{"compound": "BeO", "space_group": "P42/mnm", "system": "+2% biaxial strain in the (001) plane", "method": "GGA-PBE", "E_strain [meV per atom]": 7.176, "mean in-plane normal stress in the tension-positive convention [GPa]": 7.776}
{"compound": "Ca3Zr3Sn2C2", "space_group": "P-4m2", "system": "+0.5% biaxial strain in the (100) plane", "method": "PW91", "density of electronic states g(E) within roughly 0.2 eV on either side of the Fermi level [states/eV per atom]": 0.519}
{"compound": "AlB2N3", "space_group": "R32", "method": "r2SCAN+rVV10", "calculated E_gap [eV]": 2.6}
{"compound": "aluminum orthotantalate", "space_group": "P-4m2, No. 115", "system": "under an applied pressure of 2.5 GPa", "method": "LAK", "calculated E_gap [eV]": 3.8}
{"compound": "GaAlP₂", "space_group": "P-4m2, No. 115", "method": "GGA-PBE", "reciprocal of the direction-averaged inverse hole effective mass [m0]": 0.278}
{"compound": "Zr6GaAl5", "space_group": "C2/m", "method": "DFT-LDA", "remark": "doubtful: it includes the strain energy of another functional's geometry", "E_form [eV atom⁻¹]": -0.5}
{"compound": "Ge₃C", "space_group": "P-4m2, No. 115", "method": "revPBE", "remark": "doubtful", "density of electronic states g(E) within roughly 0.2 eV on either side of the Fermi level [states/eV per atom]": 0.105}
{"compound": "In₂B₂N₃P", "space_group": "P-6m2, No. 187", "method": "rev-vdW-DF2", "E_form [eV atom⁻¹]": 1.8}
{"compound": "GaB₃N₂As₂", "space_group": "Imm2, No. 44", "method": "PBE+D3(BJ)", "E_form [eV atom⁻¹]": 0.2}
{"compound": "Ge₅Si₁₁", "space_group": "Pm, No. 6", "method": "GGA-PBEsol", "V/N [Å³ per atom]": 21}
{"compound": "Pt₂MnSe₃", "space_group": "P-3m1, No. 164", "method": "DFT-LDA", "magnetization M [μB/atom]": 0.7}
{"compound": "WReSTe₃", "space_group": "P3m1, No. 156", "method": "rev-vdW-DF2", "E_form [eV atom⁻¹]": 0.0}
{"compound": "double perovskite MgBa₂TeO₆", "method": "r²SCAN", "calculated direct band gap [eV]": 2.906}
{"compound": "NdFeCuSi₃", "space_group": "P-6m2, No. 187", "method": "GGA-PBE", "V/N [Å³ per atom]": 15}
{"compound": "TiTaNbC₃", "space_group": "P-3m1, No. 164", "system": "under an applied pressure of 8 GPa", "method": "GGA-PBEsol", "ΔV/V [%]": -2.445}
{"compound": "γ-CuTi-type ZrAg", "method": "GGA-PBEsol", "V/N [Å³ per atom]": 19, "expt.": "volume 19.85 Å³/atom (diffraction)"}
{"compound": "WMoO₆", "space_group": "Amm2, No. 38", "system": "applied [010]–[001] shear of +2.25%", "method": "vdW-DF-C09", "E_strain [meV per atom]": 1.321, "shear stress [GPa]": 1.336}
{"compound": "B₃PAs₂", "space_group": "Imm2, No. 44", "method": "GGA-PBEsol", "remark": "doubtful", "effective mass of electrons [m0]": 0.30}
{"compound": "YSc2In3N6", "space_group": "C2/m", "system": "+1% biaxial strain in the (010) plane", "method": "revTPSS", "effective mass of electrons [m0]": 0.19}
{"compound": "YScAlN₃", "space_group": "C2/c, No. 15", "method": "PW91", "remark": "doubtful: it includes the strain energy of another functional's geometry", "energy difference ΔE with respect to the Imm2 ordered configuration [meV per atom]": 6.177}
{"compound": "ZrSeTe", "space_group": "P-6m2, No. 187", "method": "GGA-PBE", "density of electronic states g(E) within roughly 0.2 eV on either side of the Fermi level [states/eV per atom]": 0.396}
{"compound": "Co2CuAl3", "space_group": "C2/m", "method": "GGA-PBE", "density of electronic states g(E) within roughly 0.2 eV on either side of the Fermi level [states/eV per atom]": 0.616, "spin polarisation near the Fermi level [%]": -29.17, "largest on-site spin moment [μB]": 0.578}
{"compound": "Ir₃Ni₃GeSi₂", "space_group": "P-6, No. 174", "system": "biaxially strained by -2.25% in the (0001) plane", "method": "PET-OMat-S (machine-learned potential)", "V/N [Å³ per atom]": 13}
{"compound": "rocksalt strontium monoxide", "space_group": "Fm-3m, No. 225", "method": "MACE-MPA-0 (machine-learned potential)", "V/N [Å³ per atom]": 18, "expt.": "volume 17.19 Å³/atom (298 K, diffraction)"}